DFT results

formula, symmetry, system, functional, atomic volume [Å³/atom], experiment
NaLi2Sc3N3Cl3, Cm, +2.4% biaxial strain in the (010) plane, PET-OMat-S (machine-learned potential), 15.9, -
fluorite-type purple gold, -, -, DFT-PBE, 18.5, volume 18.00 Å³/atom (diffraction)
N3 Nb2 Ta1, P-6m2, -, MACE-MPA-0 (machine-learned potential), 10.9, -
C3 Ta2 V1, P-3m1, -, PET-OMat-S (machine-learned potential), 10.5, -
Mg2 O8 Pt3, R-3m, (10-10)-plane biaxial strain: +2%, DFT-PBEsol, 12.0, -
Cu2 K1 Se4 Ta1, Ama2, (010)-plane biaxial strain: +2%, DFT-PBEsol, 25.4, unstrained Cu2 K1 Se4 Ta1 (Ama2): volume 25.52 Å³/atom (diffraction)
O3 Sc1 Y1, R3c, -2.25% uniaxial strain parallel to [0001], DFT (LDA), 12.2, -
Li1 S2 Sb1, C2/c, (100)-plane biaxial strain: +1%, DFT-PBEsol, 20.0, -
BeCdSi2P4, I-4, at 4 GPa, DFT-PBEsol, 17.9, -
Al1 As3 Sb2, P3m1, -, DFT (LDA), 28.0, -
Cr2 Mo1 O9, P-3m1, -, AM05, 12.2, -
O4 Ta1 Ti1, Cmmm, P = 2.5 GPa, DFT-PBEsol, 11.0, -
CsCl-type lithium auride, -, -, DFT-PBEsol, 14.7, -
N5 Nb3 Ti2, I4/mmm, -, DFT-PBE, 10.4, -
Al3 Ga1 O6, R3, -, DFT-PBEsol, 8.9, -
Mo1 Se4 Ti1, P-6m2, +1.5% uniaxial strain parallel to [0001], PBE+D3(BJ), 20.6, -